revTPSS run on Cd2WMoN4 [P-6m2] finished: DOS near EF (about ±0.2 eV) = 0.126 states/eV per atom
DFT-r2SCAN run on trigonal Hg5S2Te4Zn [P3m1, no. 156], uniaxial strain ∥ [1-100]: -1% finished: atomic volume = 31 Å³ per atom
DFT-HSE06 run on orthorhombic Al2Ga3Hf3 [Pmmm, no. 47] finished: E_f = -0.5 eV/atom
r2SCAN+D3(BJ) run on hexagonal Ir6TiV [P-6m2, no. 187] finished: atomic volume = 14 Å³ per atom
rev-vdW-DF2 run on tetragonal Ba2Pd2Pt2Sb3 [I-4m2, no. 119] finished: atomic volume = 25 Å³ per atom
DFT-r2SCAN run on imiterite (Ag2HgS2) [P21/c, no. 14] finished: bulk modulus B = 60 GPa
r2SCAN+D3(BJ) run on triclinic C3Te8 [P-1, no. 2], P = 1 GPa finished: calculated lowest direct band-gap energy E_dir = 0.499 eV
DFT-r2SCAN run on rhombohedral GePb4S2Se3 [R-3m, no. 166], under biaxial strain of -1% in the (11-20) plane finished: strain energy = 1.854 meV/atom, mean in-plane stress σ∥ (positive = tensile) = -1.124 GPa
rev-vdW-DF2 run on orthorhombic MoSe8Ta3 [Imm2, no. 44], uniaxial strain ∥ [100]: -0.5% finished: DOS near EF (about ±0.4 eV) = 0.612 states/eV per atom, strain energy = 0.298 meV/atom, uniaxial stress σ (positive in tension) = -0.719 GPa
DFT-PBEsol run on orthorhombic C4HfSi3 [Amm2, no. 38] (remark: without LO-TO splitting) finished: highest-frequency Γ mode without LO–TO splitting = 843 1/cm
DFT-r2SCAN run on CuCdGe2As4 [I-4], +2.4% biaxial strain in the (001) plane finished: atomic volume = 24 Å³ per atom
optB88-vdW run on tetragonal S [I4/mmm, no. 139], P = 3 GPa finished: DOS near EF (about ±0.2 eV) = 0.321 states/eV per atom, Fermi-surface average of vF = 8.877 10⁵ m/s
r2SCAN+D3(BJ) run on HfVSn2S8 [P3m1], spins alternating (10-10) planes finished: DOS near EF (about ±0.4 eV) = 0.228 states/eV per atom, highest spin moment of any atom = 1.249 μ_B
RPA@PBEsol run on CoNiAl2 [P4/mmm] (remark: doubtful: it includes the strain energy of another functional's geometry) finished: E_f = -0.5 eV/atom
DFT-PBEsol run on A15 V3Pt [Pm-3n], -3% uniaxial strain along [111] finished: atomic volume = 13 Å³ per atom; vs experimental value: unstrained V3Pt (Pm-3n): volume = 13.89 Å³/atom (diffraction)
DFT-PBEsol run on Ge4Si3C [R3m], -1.5% biaxial strain in the (11-20) plane finished: atomic volume = 18 Å³ per atom
r2SCAN+D3(BJ) run on monoclinic S3Zr [P21/m, no. 11], applied [001]–[010] shear of +6.75% (remark: doubtful) finished: direction-averaged hole mass mh (harmonic mean) = 1.099 m0; vs experimental value: unstrained S3Zr (P21/m): hole mass = 0.87 m_e (along b, nano-ARPES)
DFT-HSE06 run on trigonal C3MoNbSi [P3m1, no. 156], P3m1-ordered, unlike-pair fraction 14% finished: DOS near EF (about ±0.4 eV) = 0.265 states/eV per atom
MACE-MPA-0 (machine-learned potential) run on orthorhombic Cu2PbS4Zn [Ama2, no. 40] finished: atomic volume = 21 Å³ per atom
RPA@PBEsol run on L10 CoNi [P4/mmm, no. 123], initial space group Cmmm (remark: doubtful: it includes the strain energy of another functional's geometry) finished: E_f = 0.0 eV/atom
CHGNet 0.3.0 (machine-learned potential) run on Rh [Fm-3m], -1% uniaxial strain along [110] finished: atomic volume = 14 Å³ per atom; vs experimental value: unstrained Rh (Fm-3m): volume = 13.75 Å³/atom (diffraction)
DFT-r2SCAN run on orthorhombic Co3Mn4Ni [Amm2, no. 38], lattice fixed to that of Ti4Co3Ni finished: DOS near EF (about ±0.2 eV) = 0.341 states/eV per atom, near-EF spin polarization = -3.55 %, highest spin moment of any atom = 3.747 μ_B
PET-OMat-S (machine-learned potential) run on tetragonal Pd3Y2Zn [P4/mmm, no. 123], under biaxial strain of -2% in the (001) plane finished: atomic volume = 19 Å³ per atom
r2SCAN-L run on hexagonal CaCdHP [P63mc, no. 186], biaxially strained by +2% in the (0001) plane, cell otherwise fixed finished: direction-averaged hole mass mh (harmonic mean) = 0.721 m0, strain energy = 6.199 meV/atom, mean in-plane stress σ∥ (positive = tensile) = 2.658 GPa